crystal  symmetry  case  functional  volume [Å³ per atom]  measured
Na₂SnS₃  C2/m  -  DFT-PBEsol  21.1  -
CrV2O6  P42nm  -  r²SCAN+U  9.8  -
Sr2N2(CN2)  C2/m  no spin  DFT-r2SCAN  16.5  -
Li₁₃Cr₅O₁₈  C2/c  -  r²SCAN+U  8.2  -
elpasolite Cs₂NaLuF₆  -  -  r²SCAN+rVV10  17.6  -
K4MgP2  R-3m  -  DFT-r2SCAN  36.6  -
CaPb₆Ti₇O₂₁  P4mm  -  r²SCAN+rVV10  12.4  -
YB₄  P4/mbm  no spin  DFT-r2SCAN  10.1  YB4 (P4/mbm): volume 10.16 Å³/atom (diffraction)
Al₆C₃N₂  R-3m  -  DFT-r2SCAN  10.8  volume 11.08 Å³/atom (diffraction)
Pb2La2O7  Fd-3m  -  DFT-r2SCAN  15.2  -
Rb₂Ag₂SiTe₄  Ibam  -  r²SCAN+rVV10  32.6  -
V₂C  Pbcn  -  DFT-PBE  10.9  volume 10.99 Å³/atom (diffraction)